Computed values

Task: estimate the PBEsol result for ZnMg<sub>3</sub>S<sub>4</sub> [P-6m2, No. 187].
Answer: formation energy -1.2 eV per atom

Task: estimate the r²SCAN+D3(BJ) result for a Te<sub>Se</sub><sup>×</sup> center in Zn<sub>3</sub>Cd<sub>3</sub>TeS<sub>2</sub>Se<sub>3</sub> [P31m, No. 157] (supercell size: 36 atoms, reference: pure elements) (remark: doubtful: it includes the strain energy of another functional's geometry).
Answer: formation energy 0.3 eV

Task: estimate the PBE result for a film, in (001) orientation, of iridium oxide (IrO<sub>2</sub>) (approximately 10 Å thick).
Answer: density of states within about 0.2 eV of the Fermi level 0.655 states/eV per atom

Task: estimate the PBE result for Sr substituting for Na in C15 NaPt2 [Fd-3m] (1 in 8).
Answer: density of states within about 0.4 eV of the Fermi level 0.376 states/eV per atom

Task: estimate the PBE result for mitrofanovite Pt<sub>3</sub>Te<sub>4</sub>.
Answer: volume 25 Å³ per atom
In experiments on it, the volume is 23.21 Å³/atom (diffraction).

Task: estimate the PBEsol result for a Vac<sub>Si</sub><sup>×</sup> center (site 1 of 2) in Sn<sub>2</sub>Si<sub>3</sub>Ge<sub>5</sub> [Cm, No. 8] (supercell size: 30 atoms, reference: pure elements) (remark: doubtful).
Answer: formation energy 1.9 eV

Task: estimate the HSE06@PBE result for a (11-20)-oriented surface of wurtzite SiGe (9.9 Å slab, dangling bonds saturated with H).
Answer: computed band gap 1.9 eV
In the lab, Si0.5Ge0.5 (alloy, amorphous) shows an optical gap of 1.45 eV (film, hydrogenated a-Si,Ge:H, about 50 at.% Ge, glow discharge, Tauc plot).

Task: estimate the vdW-DF-cx result for a 2D form of vanadyl molybdate (VMoO<sub>5</sub>) [P4/n, No. 85] (1L).
Answer: density of states within about 0.2 eV of the Fermi level 0.118 states/eV per atom, spin polarisation near the Fermi level 31.63 % and largest spin moment on one atom 0.822 μB

Task: estimate the PET-OMAD-S (machine-learned potential) result for Ga substituting for Ir in RuIr2NiSi8 [Cmmm] (1 in 4).
Answer: substitution energy 2.6 eV

Task: estimate the r2SCAN result for a (11-20)-oriented surface of rhombohedral AlBiO<sub>3</sub> [R3c, No. 161] (t<sub>film</sub> = 5.4 Å) (remark: doubtful: it includes the strain energy of another functional's geometry).
Answer: surface energy 0.7 J/m²

Q: What does PBE give for a (11-20)-oriented surface of GaInPAs [R3m, No. 160] (t<sub>film</sub> = 6.2 Å)?
A: The surface energy is 0.6 J/m².

Task: estimate the LDA result for a (101)-oriented surface of Ga<sub>4</sub>Ti<sub>2</sub>Y [I4/mmm, No. 139] (t<sub>film</sub> = 4.2 Å).
Answer: mean distance to the nearest neighbour 2.593 Å, distance between the film's outermost nuclei 2.321 Å and shortest distance between two atoms 2.533 Å

Task: estimate the LDA result for RhO2 [P42/mnm].
Answer: density of states within about 0.2 eV of the Fermi level 0.618 states/eV per atom

Q: What does GLLB-SC give for a sheet of HfZrS2Se2 [P2/m] (1 layer)?
A: The hole mass (harmonic mean over directions) is 0.226 m_e.

Task: estimate the PBE result for the (110) surface of YPbPS [P4/mmm] (8.7 Å film).
Answer: mean distance to the nearest neighbour 2.825 Å, distance between the film's outermost nuclei 6.008 Å and shortest distance between two atoms 2.699 Å

Q: What does PET-MAD-S 1.6 (machine-learned potential) give for a P<sub>S</sub> center (site 2 of 4) in SnW<sub>2</sub>NbS<sub>8</sub> [P-6m2, No. 187] (on 1 of 24 sublattice sites) (remark: doubtful: it includes the strain energy of another functional's geometry)?
A: The substitution energy is 1.9 eV.